First-principles data

- NiFe (space group P4/nmm), ε_biax = +2% in the (110) plane, all other strains zero: WC density of states within about 0.2 eV of the Fermi energy 0.957 states/eV per atom, Fermi-surface average of v_F 2.947 10⁵ m/s, spin polarization near the Fermi level -51.33 %, largest on-site spin moment 2.625 Bohr magnetons [measured: unstrained Fe0.5Ni0.5 (alloy, Fm-3m): ordered moment 2.54 μB (single crystal, for Fe, 300 K, disordered, neutron scattering)]
- ZrGa2-type TiAl2, biaxially strained by -0.75% in the (001) plane: EAM (force field) volume per atom 17.0 Å³/atom [measured: unstrained TiAl2 (Cmmm): volume 16.09 Å³/atom (diffraction)]
- KTiOTe (space group Pmm2), biaxially strained by -1% in the (010) plane: GGA-PBE net magnetic moment μ 0.27 μB/atom
- ordered Sn0.25Ge0.75Se (space group Pm), uniaxial strain ε = -1% along [100]: rev-vdW-DF2 effective mass of electrons 0.22 mₑ
- CrTiHfN3 (space group Imm2), biaxially strained by -1% in the (001) plane: rSCAN net magnetic moment μ 0.37 μB/atom
- V2CSi (space group R-3m): rSCAN Fermi-surface average of v_F 2.897 10⁵ m/s
- LiBiO3 (space group R-3): HSE06@PBE calculated direct band gap 2.882 eV [measured: LiBiO3 (Pccn): optical gap 1.7 eV (diffuse reflectance)]
- PtNiSi2 (space group Pmn21): GGA-PBEsol (remark: doubtful: it includes the strain energy of another functional's geometry) E_form -0.63 eV atom⁻¹
- SnHfSi2O8 (space group P3m1): MACE-MPA-0+D3(BJ) (machine-learned potential) volume per atom 22.3 Å³/atom
- Ba2SnRuO6 (space group P4/mmm): r²SCAN (remark: doubtful) largest on-site spin moment 1.545 Bohr magnetons
- NbW3S4Se4 (space group Pm), uniaxial strain ε = -0.75% along [010]: r2SCAN+D3(BJ) a-axis length 5.673 Å, b-axis length 3.251 Å, c-axis length 12.67 Å, crystal density 7.735 g/cm^3, average nearest-neighbor distance 2.450 Å, minimum first-shell coordination distance d_min of Nb 2.429 Å
- In3GaSe4 (space group P3m1): PBE+D3(BJ) (remark: without LO-TO splitting) top zone-centre optical mode 256 cm^-1
- Hf5N5O2 (space group C2/m), biaxially strained by +1.6% in the (001) plane: GGA-PBE longest Hf bond length in the first coordination shell 2.360 Å, ε_zz (z normal to the (001) plane) -1.066 %
- alpha-quartz SiO2, uniaxial strain ε = +2.4% along [0001]: Tersoff (force field) energy relative to the unstrained structure 1.683 meV atom⁻¹, uniaxial stress (+ tensile, − compressive) 1.664 GPa
- Ge2Sb2S5 (space group Cm), uniaxial strain ε = +0.8% along [001]: HSE06@PBE (remark: doubtful: the cells may differ in a second way, such as a distortion that only some of them made, so their differences needn't come from the stated change) calculated band gap E_g 0.62 eV
- In2AlP3 (space group P3m1), uniaxial strain ε = -1.6% along [0001]: GLLB-SC effective mass of electrons 0.13 mₑ
- ordered HfSe1.5Te0.5 (space group P-3m1), P3m1 configuration, 12% heteroatomic pairs: PET-MAD-S 1.6 (machine-learned potential) (remark: doubtful: it includes the strain energy of another functional's geometry) E_form -1.38 eV atom⁻¹
- ordered AgGaSe1.5Te0.5 (space group P3m1): PET-MAD-S 1.6 (machine-learned potential) (remark: doubtful: it includes the strain energy of another functional's geometry) E_form -0.09 eV atom⁻¹
- monoclinic ZrO2, ε_biax = +2% in the (001) plane, all other strains zero: GGA-PBE hole conductivity effective mass (directional harmonic mean) 2.304 mₑ
- KNaCr2Se4 (space group C2/m), no spin: GGA-PBEsol volume per atom 19.4 Å³/atom
- wurtzite InP (space group P63mc): GW (G0W0 from PBE) calculated band gap E_g 0.96 eV [measured: InP (P63mc): band gap 1.42 eV (nanostructure, 300 K, photoluminescence)]
- Ge2SnN4 (space group Pm): GGA-PBEsol (remark: doubtful) hole conductivity effective mass (directional harmonic mean) 2.924 mₑ
- ordered MoS1.5Se0.5 (space group P3m1), shear strain of +1.2% between the [11-20] and [0001] directions: PET-OMAD-S+D3(BJ) (machine-learned potential) energy relative to the unstrained structure 0.187 meV atom⁻¹, shear stress τ 0.299 GPa
- ThCr2Si2-type LaPd2As2: GGA-PBE crystal density 8.367 g/cm^3, average nearest-neighbor distance 2.710 Å, a-axis length 4.346 Å, c-axis length 10.54 Å, average nearest-neighbor distance at the 16-coordinate La site 3.371 Å
- ZnTe (space group F-43m): HSE06@PBE calculated band gap E_g 2.38 eV [measured: band gap 2.25 eV (zinc blende)]
- YTaO4 (space group P-4m2): HSE06@PBE calculated direct band gap 4.783 eV [measured: YTaO4 (C2/c): band gap 5.0 eV (transmittance)]
- Ga5InN6 (space group P4/mmm): PBE0 calculated direct band gap 2.868 eV
- LiNbO3-type MgTiO3 (space group R3c): MACE-MPA-0 (machine-learned potential) bulk modulus 155 GPa [measured: MgTiO3 (R-3): bulk modulus 161 GPa (single crystal, high-pressure single-crystal X-ray diffraction)]
- PdIrGeSi (space group Pmn21): r²SCAN (remark: doubtful: it includes the strain energy of another functional's geometry) E_form -0.54 eV atom⁻¹
- W2MoO9 (space group Cmmm), P = 10 GPa: GGA-PBE (remark: doubtful) hole conductivity effective mass (directional harmonic mean) 1.934 mₑ
- ordered Nb0.5Ta0.5MoS4 (space group P-6m2), P = 2 GPa: GFN1-xTB (tight binding) volume per atom 16.6 Å³/atom
- Ti2N2Se (space group Cmc21): GGA-PBEsol (remark: doubtful) hole conductivity effective mass (directional harmonic mean) 0.854 mₑ